1. Hg7Se6Te (space group R3m): SevenNet-l3i5 (machine-learned potential) (remark: without LO-TO splitting) maximum zone-center phonon frequency (no LO-TO splitting) 165 cm⁻¹
2. TiPt2Al (space group P4/mmm), (001) in-plane biaxial strain of -3%: EAM (force field) (remark: doubtful: it relaxed to a cell whose proportions differ from the given one's by over 8%; without LO-TO splitting) maximum zone-center phonon frequency (no LO-TO splitting) 268 cm⁻¹
3. CaLaPd2Pb2 (space group P-3m1): MACE-MPA-0 (machine-learned potential) (remark: without LO-TO splitting) maximum zone-center phonon frequency (no LO-TO splitting) 160 cm⁻¹
4. LiRa2ReO6 (space group Fm-3m): DFT (PBEsol) (remark: without LO-TO splitting) maximum zone-center phonon frequency (no LO-TO splitting) 782 cm⁻¹
5. InGaAlP3 (space group P3m1): r2SCAN meta-GGA (remark: without LO-TO splitting) maximum zone-center phonon frequency (no LO-TO splitting) 438 cm⁻¹
6. ZrB12 (space group Fm-3m): CHGNet 0.3.0 (machine-learned potential) (remark: without LO-TO splitting) maximum zone-center phonon frequency (no LO-TO splitting) 922 cm⁻¹ [experiment: highest zone-centre phonon 1090 cm⁻¹ (single crystal, polarised Raman scattering)]
7. TiRu4In (space group F-43m): PET-OMat-S (machine-learned potential) (remark: without LO-TO splitting) maximum zone-center phonon frequency (no LO-TO splitting) 322 cm⁻¹
8. Ta3W2Si3 (space group Imm2): PET-OMat-S (machine-learned potential) (remark: without LO-TO splitting) maximum zone-center phonon frequency (no LO-TO splitting) 325 cm⁻¹
9. Cr5W2 (space group I4/mmm): PET-OMat-S (machine-learned potential) (remark: without LO-TO splitting) maximum zone-center phonon frequency (no LO-TO splitting) 323 cm⁻¹
10. ordered BiOCl0.5Br0.5, isolated sheet, +2% equibiaxial in-plane strain: DFT-LDA (remark: without LO-TO splitting) maximum zone-center phonon frequency (no LO-TO splitting) 523 cm⁻¹
11. TiZnMg2 (space group P4/mmm): WC (remark: without LO-TO splitting) maximum zone-center phonon frequency (no LO-TO splitting) 346 cm⁻¹
12. NiCo2CuSn4 (space group C2/m): SevenNet-l3i5 (machine-learned potential) (remark: without LO-TO splitting) maximum zone-center phonon frequency (no LO-TO splitting) 237 cm⁻¹
13. PbGe3 (space group P-4m2), using the SnGe3 cell parameters: DFT (PBEsol) (remark: without LO-TO splitting) maximum zone-center phonon frequency (no LO-TO splitting) 260 cm⁻¹
14. SrPt2O6 (space group P-31m): DFT (PBEsol) (remark: without LO-TO splitting) maximum zone-center phonon frequency (no LO-TO splitting) 641 cm⁻¹
15. TiFe2Al (space group P4/mmm), -2.25% biaxial strain in the (100) plane: vdW-DF2 (remark: without LO-TO splitting) maximum zone-center phonon frequency (no LO-TO splitting) 372 cm⁻¹
16. Al6N3PAs2 (space group P3m1): PET-OMAD-S (machine-learned potential) (remark: without LO-TO splitting) maximum zone-center phonon frequency (no LO-TO splitting) 731 cm⁻¹
17. Y2C3N6 (space group C2/m): PET-MAD-S 1.6 (machine-learned potential) (remark: without LO-TO splitting) maximum zone-center phonon frequency (no LO-TO splitting) 2043 cm⁻¹
18. ZrPtSi (space group P6_3mc): PET-OMat-S (machine-learned potential) (remark: without LO-TO splitting) maximum zone-center phonon frequency (no LO-TO splitting) 316 cm⁻¹
19. β-InSe (space group P63/mmc), at 1 GPa: rev-vdW-DF2 (remark: without LO-TO splitting) maximum zone-center phonon frequency (no LO-TO splitting) 224 cm⁻¹ [experiment: InSe (P63/mmc) at ambient pressure: highest zone-centre phonon 227 cm⁻¹ (micro-Raman at room temperature)]
20. Mg4SnO5 (space group I4): MACE-MPA-0 (machine-learned potential) (remark: without LO-TO splitting) maximum zone-center phonon frequency (no LO-TO splitting) 510 cm⁻¹
21. NaSeO2F (space group P2_1/m): SevenNet-0 (machine-learned potential) (remark: without LO-TO splitting) maximum zone-center phonon frequency (no LO-TO splitting) 848 cm⁻¹
22. VFeCoAg (space group Pmmm): PET-OMat-S (machine-learned potential) (remark: without LO-TO splitting) maximum zone-center phonon frequency (no LO-TO splitting) 252 cm⁻¹
23. Fe2Ir4Au3 (space group C2/m): PET-OMat-S (machine-learned potential) (remark: without LO-TO splitting) maximum zone-center phonon frequency (no LO-TO splitting) 202 cm⁻¹
24. FePd5 (space group P4/mmm): EAM (force field) (remark: without LO-TO splitting) maximum zone-center phonon frequency (no LO-TO splitting) 237 cm⁻¹